Q: What does r²SCAN+rVV10 give for ZrHfGeS₆ (P3m1)?
A: The crystal density is 4.573 g/cm³, the average nearest-neighbour interatomic distance is 2.511 Å, the lattice parameter a is 3.575 Å, the length of lattice vector c is 17.54 Å and the average nearest-neighbor distance at the 6-coordinate Hf site is 2.530 Å.

Q: What does PET-OMat-S (machine-learned potential) give for Ta2Pt (I4/mmm)?
A: The single-crystal elastic constant C11 is 325.4 GPa, the single-crystal elastic constant C12 is 129.1 GPa, the single-crystal elastic constant C13 is 159.8 GPa, the single-crystal elastic constant C33 is 341.8 GPa and the single-crystal elastic constant C44 is 60.67 GPa.

Task: estimate the rigid-ion Morse (force field) result for Cu₂O (Fm-3m).
Answer: average volume per atom 7.3 Å³/atom
When Cu2O (Pn-3m) is measured, the volume is 12.97 Å³/atom (diffraction).

Task: estimate the r2SCAN meta-GGA result for FeCo3Mn4 (Im-3m) (remark: doubtful).
Answer: crystal density 7.983 g/cm³, average nearest-neighbour interatomic distance 2.481 Å, lattice parameter a 5.731 Å and average nearest-neighbor distance at the 8-coordinate Fe site 2.481 Å

Task: estimate the vdW-DF3-opt1 result for LaBr₂ (R3m) (+1.2% (0001) biaxial strain).
Answer: average volume per atom 33.0 Å³/atom
Experiment gives unstrained LaBr2 (P63/mmc) a volume of 33.71 Å³/atom (diffraction).

Task: estimate the DFT (PBEsol) result for KCdCl2Br (P4/mmm).
Answer: mean electronic dielectric constant ε_∞ 3.552, orientationally averaged refractive index in the long-wavelength limit 1.885 and linear birefringence (e-ray index minus o-ray index) 0.070

Task: estimate the r2SCAN meta-GGA result for SrMgAgSn₂ (I-4m2) (-1.5% [001] uniaxial strain).
Answer: average volume per atom 26.4 Å³/atom

Task: estimate the HISS+SOC result for beta-AgAlO₂ (-2.4% (001) biaxial strain).
Answer: calculated smallest direct gap 3.417 eV

Q: What does r2SCAN meta-GGA give for CaPtAs₂O₈ (C2/m) (+1% (001) biaxial strain)?
A: The static relative permittivity is 12.7.

Task: estimate the MACE-MPA-0 (machine-learned potential) result for BaScCu₂Si₂ (P-3m1).
Answer: bulk modulus K 64 GPa

Task: estimate the rVV10 result for Ti2S3Se (P-3m1).
Answer: density of electronic states g(E) within roughly 0.4 eV on either side of the Fermi level 0.298 states/eV per atom, Voigt–Reuss–Hill shear modulus 25.74 GPa, isotropic Young's modulus in the Voigt–Reuss–Hill (VRH) scheme 63.68 GPa, single-crystal elastic constant C11 128.9 GPa, single-crystal elastic constant C12 29.32 GPa and single-crystal elastic constant C13 14.68 GPa

Q: What does DFT (PBEsol) give for Mg₃CdZr₄Zn₄ (I4mm)?
A: The density of electronic states g(E) within roughly 0.4 eV on either side of the Fermi level is 0.553 states/eV per atom, the maximum phonon frequency at Γ (simulation cell) is 268.7 1/cm and the mixing energy relative to MgZrZn and CdZrZn in the P4/nmm structure is -17.25 meV per atom.

Task: estimate the DFT (PBEsol) result for Pb4CdSe5 (R-3m).
Answer: bulk modulus K 57 GPa

Task: estimate the rMS-RPBEl result for V₆N₂O (P-31m).
Answer: density of electronic states g(E) within roughly 0.2 eV on either side of the Fermi level 0.734 states/eV per atom

Task: estimate the DFT-LDA result for TiNbAl₂ (Fm-3m) (lattice fixed to that of TiNbRu₂).
Answer: average Fermi velocity 3.707 10⁵ m/s

Task: estimate the r2SCAN meta-GGA result for PbSnSSe (R-3m).
Answer: lowest Γ-point phonon frequency excluding acoustic modes (imaginary reported as negative) -45.52 1/cm